Simulation summary

A neutral vacant Mg site (Va_Mg) in Cd3 Mg1 S2 Se2 (R3m) (32-atom cell) was studied in HSE, where its calculated widest gap near the Fermi level equals 1.573 eV, its calculated gap between filled and empty levels equals 0.000 eV, its net spin moment of the cell equals 2 μB and its largest spin moment on one atom equals 0.363 μB.

Within HSE, Co1 Ga1 La3 S7 (P6_3) is found to have a calculated widest gap near the Fermi level of 2.059 eV, a calculated gap between filled and empty levels of 2.059 eV and a largest spin moment on one atom of 2.610 μB.

Within rev-vdW-DF2, cubic BZO is found to have a calculated widest gap near the Fermi level of 3.207 eV and a calculated gap between filled and empty levels of 3.207 eV. Experimentally, BaZrO3 (Pm-3m) has a band gap of 4.74 eV (cubic perovskite, UV-visible transmittance).

Within GGA-PBEsol, a Zn dopant on a Hg site (Zn_Hg) (site 1 of 2) in B1 Cu1 Hg2 S4 (I-4) (1 in 8) is found to have a calculated widest gap near the Fermi level of 0.384 eV and a calculated gap between filled and empty levels of 0.384 eV.

Within r²SCAN, a Ni dopant on a Cr site (Ni_Cr) in Cr2 O7 Si2 (C2/m) (1 in 6) (remark: not the ground state) is found to have a calculated widest gap near the Fermi level of 2.178 eV and a calculated gap between filled and empty levels of 0.000 eV.

Within HSE, a neutral Ra-on-Zr antisite in Ra2ZrSnO6 (Fm-3m) (40-atom cell) is found to have a calculated widest gap near the Fermi level of 4.059 eV, a net spin moment of the cell of 2 μB and a largest spin moment on one atom of 0.416 μB.

Neutral Ni on the Br site (Ni_Br) in Br1 C2 Cs1 N2 Ni1 (I4/mmm) (28-atom cell) was studied in DSH, where its calculated widest gap near the Fermi level equals 2.466 eV, its calculated gap between filled and empty levels equals 2.466 eV, its net spin moment of the cell equals 5 μB and its largest spin moment on one atom equals 1.808 μB.

A Sn dopant on a Ga site (Sn_Ga) (site 1 of 3) in As1 Ga3 In3 P5 (Pm) (1 in 6) was studied in r²SCAN (remark: doubtful), where its calculated widest gap near the Fermi level equals 0.466 eV.